compound & symmetry & system & functional & remark & result & measured \\
\hline
tetragonal Cs3BrI2 & No. 123 & - & DFT-PBEsol & - & lowest optical-branch frequency at the BZ center (negative for an imaginary mode) 26.77 cm⁻¹; ε_∞ (isotropic average) 3.402 & - \\
Sc4GaN5 & I4/m & - & DFT-PBEsol & - & direction-averaged hole mass m_h (harmonic mean) 0.391 mₑ & - \\
cubic magnesium difluoride & No. 205 & - & DFT-PBEsol & - & atomic volume 10.0 A^3/atom & MgF2 (P42/mnm): volume 10.88 Å³/atom (diffraction) \\
orthorhombic AuCdPb8 & No. 21 & constrained to the AuCdSn8 lattice & DFT-PBEsol & doubtful & N(E) within ~0.2 eV of E_F 0.328 states/eV per atom & - \\
wurtzite zinc monosulfide & - & B4-type starting model & DFT (LDA) & - & formation enthalpy -0.87 eV per atom & ZnS (phase not stated): formation enthalpy -206 kJ/mol, or -1.068 eV/atom (298 K) \\
monoclinic dimanganese diphosphate & No. 14 & +1.6% biaxial strain parallel to (001) & RPBE & not the ground state & direction-averaged hole mass m_h (harmonic mean) 1.576 mₑ; largest on-site spin moment 4.581 Bohr magnetons & - \\
B2 CoTi & - & - & RPBE & doubtful & N(E) within ~0.2 eV of E_F 0.832 states/eV per atom; near-E_F spin polarization 55.57 % & - \\
hexagonal ordered CuS0.5Se0.5 & No. 187 & - & DFT-PBEsol & - & theoretical band gap 0.00 eV & - \\
orthorhombic ruthenium diselenide & No. 58 & uniaxially strained by -1.6% along [010] & DFT-PBEsol & without LO-TO splitting & ω_max(Γ) 298 cm⁻¹ & - \\
tetragonal potassium aluminium tetrafluoride & No. 119 & - & DFT-PBE & - & total (electronic + ionic) dielectric constant 6.4 & - \\
Ge3Si2 & R3m & -0.8% biaxial strain in the (0001) plane & DFT-PBE & - & atomic volume 22.0 A^3/atom & - \\
monoclinic KInP2S7 & No. 5 & -1.5% biaxial strain parallel to (010) & DFT-PBEsol & - & theoretical band gap 2.07 eV & - \\
WRu2Co & P4/mmm & - & DFT-PBEsol & - & K_0 329 GPa & - \\
MnFe3Ge8 & C222 & +1% uniaxial strain along [010] & DFT (LDA) & - & unit-cell parameter a 4.840 Å; lattice constant b 8.219 Å; unit-cell edge length c 8.130 Å; theoretical density 8.253 g/cm^3; avg. NN distance r_NN 2.467 Å; minimum first-shell coordination distance d_min of Ge 2.481 Å & - \\
monoclinic Mg2CdZn3O6 & No. 8 & +0.5% biaxial strain parallel to (001) & MACE-MPA-0 (machine-learned potential) & - & atomic volume 13.1 A^3/atom & - \\
trigonal InAl5N6 & No. 156 & - & MACE-MPA-0 (machine-learned potential) & - & atomic volume 11.4 A^3/atom & - \\